DFT results

1. gurimite (Ba3V2O8): GW (G₀W₀@r2SCAN) calculated energy band gap 6.27 eV [experiment: band gap 3.8 eV (powder, diffuse reflectance)]